Computed values

## ErOs [Pm-3m], point defect V_Os×
r2SCAN meta-GGA results
remark: 4f moments left out
net moment change per monovacancy (ΔM_vac): 0.00 Bohr magnetons

## Mg4P2IBr [I-4]
r2SCAN+rVV10 results
magnetic moment per atom: 0.00 μB per atom

## Li4HfZrO6 [C2]
HSE06 hybrid DFT results
E_form: -2.86 eV/atom

## V2Mo3O12 [Pbcn]
r2SCAN+U results
magnetic moment per atom: 0.00 μB per atom

## ZnGa2GeAs4 [I-42m], (102) surface plane
r2SCAN+rVV10 results
ionisation energy: 5.11 eV

## Rh3Al2Sn [P4/mmm], (001) surface
RPBE results
CO adsorption energy using the revised PBE functional of Hammer, Hansen and Nørskov: -0.01 eV

## Hg2CdZnS4 [I-42m]
r2SCAN meta-GGA results
electronic contribution to the dielectric constant from r2SCAN: 7.25

## LaPt4Hg [F-43m]
r2SCAN meta-GGA results
magnetic moment per atom: 0.00 μB per atom

## KSc3Ta2W2O16 [P2/c]
r2SCAN meta-GGA results
density ρ: 6.46 g/cm^3
energy above the lowest-energy combination of other phases: 13 meV/atom
cohesive energy of the solid: 6.85 eV/atom

## Pt3Te2 [R32], (10-11) surface, slab: large
the study of adsorption in BEEF-vdW (on RPBE's structures) results
BEEF-vdW error estimate for E_ads(H): 0.11 eV
Bayesian error estimate for the OOH adsorption energy (BEEF-vdW): 0.34 eV
BEEF-vdW ensemble uncertainty in the adsorption energy difference between H and OOH: 0.24 eV

## CaMgMnO4 [Pmc2_1]
r2SCAN+U results
remark: the magnetic order is undecided
maximum local magnetic moment: 2.66 Bohr magnetons
magnetic polarization J: 0.49 T
energy of the lowest non-ferromagnetic order relative to the ferromagnetic state: -0.3 meV per magnetic atom

## TlFe(CO3)(SeO3) [R3]
r2SCAN+U+rVV10 results
magnetic moment per atom: 0.00 μB per atom

## Li2AgAs [Cmcm]
r2SCAN+rVV10 results
V/N: 17.5 A^3/atom

## Ni3Pt7Si [Cmcm]
r2SCAN meta-GGA results
E_form: -0.17 eV/atom

## Ca3Zn3W2O12 [Ia-3d]
HSE06 hybrid DFT results
calculated band gap Eg: 4.42 eV

## AgAl7F24 [P-1], spin-unpolarized
r2SCAN0 results
density ρ: 3.62 g/cm^3

## Mo3OsPt2 [P4/mmm]
r2SCAN meta-GGA results
V/N: 15.1 A^3/atom

## NdRhO3 [Pnma]
r2SCAN+rVV10 results
remark: 4f moments left out
magnetic moment per atom: 0.00 μB per atom

## BaPbTe2 [Fd-3m], point defect K_Ba
r2SCAN, against HSE06's band edges results
donor transition level below the conduction band minimum: 2.32 eV
defect acceptor level above the valence band edge: 0.21 eV
deepest defect level measured from the nearest band edge: 0.21 eV

## Ba2IrSbO6 [Fm-3m]
HSE06 hybrid DFT results
E_form: -1.84 eV/atom

## SbI3Br2Cl6 [P-1]
DD-r2SCANH with spin-orbit coupling results
calculated band gap Eg: 2.44 eV

## ordered Sn0.1Ge0.7Si0.2 [P2_1]
HSE06 hybrid DFT results
calculated direct band gap: 0.62 eV
calculated SOC-corrected band gap: 0.52 eV

## MgSc2Ga2O7 [P6_3mc]
r2SCAN meta-GGA results
magnetic moment per atom: 0.00 μB per atom

## GdAs23Te12Se24 [Cm]
r2SCAN+rVV10 results
remark: the magnetic order is undecided
maximum local magnetic moment: 6.98 Bohr magnetons
magnetic polarization J: 0.05 T
energy of the lowest non-ferromagnetic order relative to the ferromagnetic state: 0.0 meV per magnetic atom

## Hf3H2Te2 [I4_1/acd]
r2SCAN meta-GGA results
magnetic moment per atom: 0.00 μB per atom

## Pd2GaSn3 [I-42d], (112) surface plane
r2SCAN meta-GGA results
specific surface energy: 0.63 J/m2

## Ta19Nb4Pb2 [I4/m]
r2SCAN meta-GGA results
E_form: 0.04 eV/atom

## MnVO2 [R-3m], (10-14) surface
r2SCAN+U results
specific surface energy: 1.05 J/m2

## YTeBr [Pnma]
r2SCAN+rVV10 results
V/N: 31.3 A^3/atom

## NbV3O10 [P-4m2], (001) surface plane
r2SCAN+rVV10 results
ionisation energy: 7.79 eV

## GaAs [P31m]
r2SCAN+rVV10 results
V/N: 23.1 A^3/atom
experiment: GaAs (F-43m): volume = 22.59 Å³/atom (diffraction)

## LiMn11Ge11O33(CO3) [P1]
HSE06 hybrid DFT results
E_form: -1.81 eV/atom